Calculated properties

- Mg5P2ON6 in #36: r2SCAN+rVV10 V/N 10.8 Å³ per atom
- Ni16GaSi31H in #160, non-spin-polarized: DFT-r2SCAN V/N 12.8 Å³ per atom
- M'-dysprosium orthotantalate: DFT-r2SCAN V/N 12.2 Å³ per atom; vs measured: volume = 12.36 Å³/atom (diffraction)
- Cu4Ti3O8 (copper titanium oxide) in #166: DFT-r2SCAN V/N 11.7 Å³ per atom
- Lu5Tl4B8 (lutetium thallium boride) in #166: r2SCAN+rVV10 V/N 15.6 Å³ per atom
- Ac-Ni compound AcNi5 in #191: DFT-r2SCAN V/N 14.6 Å³ per atom
- Li3MgBeAl7Sb4Te8 in #1: r2SCAN+rVV10 V/N 29.1 Å³ per atom
- Rb6BaBi4Hf4O18 in #10: DFT-PBEsol V/N 18.3 Å³ per atom